First-principles data

When LiCrGe2O6 (P21/c) is measured, a = 9.792, b = 8.715, c = 5.335 Å (monoclinic pyroxene, low-temperature, 2 K, neutron powder diffraction, on the paper's own axes). PBE+D3 predicts that LiCrGe2O6 in P21/c has a lattice constant a of 9.613 Å, a lattice constant b of 8.724 Å, a lattice constant c of 5.344 Å and a cell angle β of 103.03 degrees.

Experiment gives Cu2ZnGeS4 (I-4) a = 5.342, c = 10.51 Å (X-ray diffraction). HSE06 predicts that kesterite-type Cu2ZnGeS4 has a lattice constant a of 5.356 Å and a lattice constant c of 10.556 Å.

Experiment gives BaWO4 (I41/a) a = 5.64, c = 12.7 Å (tetragonal). r²SCAN gives scheelite-type BaWO4 in I41/a, no. 88 a lattice constant a of 5.662 Å and a lattice constant c of 12.741 Å.

Measurements on PtHg (P4/mmm) find a = 2.971, c = 3.825 Å (diffraction). AM05 gives PtHg in P4/mmm a lattice constant a of 2.974 Å and a lattice constant c of 3.863 Å.